Simulation summary

PdAg3 (space group P-6m2), (11-20) surface plane, d_slab = 4.2 Å; r2SCAN meta-GGA; electron work function: 4.31 eV
IrV, (110)-oriented film, thickness ≈ 8 Å, Rh substituted for the outermost Ir; DFT (PBEsol); electron work function: 4.69 eV
MnP-type nickel monosilicide, (0 0 1) surface plane, d_slab = 10.9 Å; DFT-LDA; electron work function: 4.63 eV [experimental value: NiSi (Pnma): work function = 4.84 eV]
TiPtSi (space group Pnma), (0 0 1) surface plane, d_slab = 18.3 Å; DFT-LDA; electron work function: 4.50 eV
PtTe (space group P63/mmc), (10-10) surface plane, d_slab = 14.6 Å; r2SCAN meta-GGA; electron work function: 4.76 eV
carbon (space group R-3m), free-standing 2D crystal, N = 3 layers; rev-vdW-DF2; electron work function: 4.44 eV [experimental value: C (graphene, P63/mmc): work function = 4.39 eV (monolayer, threshold X-PEEM)]
TiMoN (space group I-4m2), (1 0 0) surface plane, d_slab = 6.3 Å; optB88-vdW; electron work function: 3.93 eV
HfSeTe, free-standing 2D crystal; BLYP (remark: doubtful); electron work function: 4.43 eV